DFT results

Within Stillinger-Weber (force field), zinc-blende ZnSe [F-43m] (+1% uniaxial strain along [111]) is found to have a volume of 22.9 Å³/atom. When unstrained ZnSe (F-43m) is measured, the volume is 22.76 Å³/atom (diffraction).

ordered Sn₀.₁Si₀.₄Ge₀.₅ [I4̄m2, No. 119] (+2% uniaxial strain along [001]) was studied in GFN1-xTB (tight binding), where its volume equals 24.1 Å³/atom.

Within SevenNet-0 (machine-learned potential), SrHf7 [Pmm2] (+0.75% biaxial strain in the (001) plane) (remark: doubtful: it relaxed to a cell whose proportions differ from the given one's by over 8%) is found to have a volume of 24.8 Å³/atom.

Within PBE, BaTiO₃ [Amm2, No. 38] (at 9 GPa) is found to have a volume of 12.6 Å³/atom. In experiments on BaTiO3 (Amm2) at ambient pressure, the volume is 12.87 Å³/atom (diffraction).

YLuSi₂O₇ [C2, No. 5] (+2% uniaxial strain along [001]) was studied in MACE-MPA-0+D3(BJ) (machine-learned potential), where its volume equals 12.9 Å³/atom.

HfIr₃Rh₃As₄ [Amm2, No. 38] (+1% biaxial strain in the (100) plane) was studied in PBE, where its volume equals 16.0 Å³/atom.

Within PBE, CsRbTiCl₆ [F4̄3m, No. 216] is found to have a volume of 31.3 Å³/atom.

RuCoNi₂Al₅ [Pmm2, No. 25] (at 4 GPa) was studied in SevenNet-0 (machine-learned potential), where its volume equals 14.3 Å³/atom.

HfNiGe₂ [Pmn2₁, No. 31] was studied in SevenNet-0 (machine-learned potential), where its volume equals 16.3 Å³/atom.

W4Se5Te3 [P3m1] (-0.75% uniaxial strain along [1-100]) was studied in PET-OMat-S+D3(BJ) (machine-learned potential), where its volume equals 21.5 Å³/atom.

Within rev-vdW-DF2, PtZnO₂ [P4/nmm, No. 129] is found to have a volume of 12.4 Å³/atom.

Within PBEsol, YNbN₂S [P6̄m2, No. 187] (+1% uniaxial strain along [0001]) is found to have a volume of 14.6 Å³/atom.